pyrochlore iridate Lu2Ir2O7: theory against experiment

Bulk modulus
- calculated, r2SCAN: 226 GPa
- lab: 210.4 GPa (pyrochlore, powder, 300 K, high-pressure synchrotron XRD)

Lattice constant a
- calculated, r2SCAN: 10.06 Å
- lab: 10.094 Å (pyrochlore, 1.5 K, neutron powder diffraction)
- lab: 10.101 Å (pyrochlore, 295 K, synchrotron powder XRD)